Calculated properties

r²SCAN gives Mg$_4$ZnSe$_5$ in R3m (remark: without LO-TO splitting) a top zone-centre optical mode of 336 cm⁻¹.

DD-r²SCANH predicts that Mg$_2$Si$_3$GeO$_{10}$ in P-1 has a computed energy gap of 8.2 eV.

PBEsol predicts that K$_3$YLu$_2$Te$_6$ in C2/m has a m$_h$* (harmonic average over directions) of 0.294 m_0, a Hill shear modulus of 19.09 GPa, an isotropic Young's modulus in the Voigt–Reuss–Hill (VRH) scheme of 47.45 GPa, a maximum phonon frequency at Γ (simulation cell) of 164.6 cm⁻¹, an energy of mixing ΔE$_{mix}$ (reference states: KLuTe$_2$ and KYTe$_2$, both in space group R-3m) of 0.495 meV per atom and a ν$_H$ of 0.243.

PBEsol+U predicts that lanthanum dititanate in C2/m has a computed energy gap of 4.1 eV. As measured, La2Ti2O7 (monoclinic perovskite, P21) has a band gap of 3.8 eV.

HSE06 predicts that Sc$_4$AgAl$_3$ in I4/mmm has a density of states within about 0.2 eV of the Fermi energy of 0.435 states/eV per atom, a Hill shear modulus of 38.33 GPa, an isotropic Young's modulus in the Voigt–Reuss–Hill (VRH) scheme of 99.56 GPa, a C$_{11}$ of 161.6 GPa, a C$_{12}$ of 8.15 GPa and a C$_{13}$ of 77.64 GPa.

r²SCAN+D3(BJ)-ATM predicts that KAgTiF$_6$ in P312 (remark: without LO-TO splitting) has a top zone-centre optical mode of 593 cm⁻¹.

OFR2 predicts that Mg$_4$RhCu in I422 has a density of states within about 0.2 eV of the Fermi energy of 0.241 states/eV per atom.

B3LYP predicts that Al$_5$P$_2$As$_2$Sb in I-4m2 (at the lattice parameters of Ga$_5$P$_2$As$_2$Sb) has a computed energy gap of 2.2 eV.

PBEsol predicts that ScGaAl2N4 in Pmm2 (+1% biaxial strain in the (001) plane) has an E$_{strained}$ − E$_{unstrained}$ of 1.393 meV per atom and a mean in-plane stress (negative in compression) of 1.894 GPa.

HSE06+D3 gives gold cyanide in P6mm a lowest zone-center optical phonon frequency (negative if imaginary) of 232.8 cm⁻¹.

r²SCAN predicts that YAu5 in F-43m has a ν$_H$ of 0.413, a speed of sound (longitudinal, polycrystalline) of 3.288 km s⁻¹, a shear sound speed (polycrystalline) of 1.265 km s⁻¹ and a θ$_D$ from elastic constants of 158.8 K.

PBEsol predicts that IrCuZn$_4$Si$_2$ in P-6m2 (remark: doubtful) has a bulk resistivity at room temperature of 23 micro-ohm cm.

r²SCAN+SOC predicts that Lu$_2$C$_3$N$_6$ in R-3c has an average volume per atom of 15 Å^3/atom. Experiment gives it a volume of 15.13 Å³/atom (293 K, diffraction).

r²SCAN gives AgSbAs$_2$ in I-42d a lowest zone-center optical phonon frequency (negative if imaginary) of 27.08 cm⁻¹.

PBEsol gives Ba$_3$SSe$_2$ in P-3m1 a lowest zone-center optical phonon frequency (negative if imaginary) of 62.07 cm⁻¹, an average electronic part of the relative permittivity of 5.358, a direction-averaged n(0) of 2.315 and an extraordinary minus ordinary refractive index of -0.002.

PET-OMat-S (machine-learned potential) predicts that MgPtPd2 in P4/mmm (+2% biaxial strain in the (001) plane) has a lowest zone-center optical phonon frequency (negative if imaginary) of 108.2 cm⁻¹.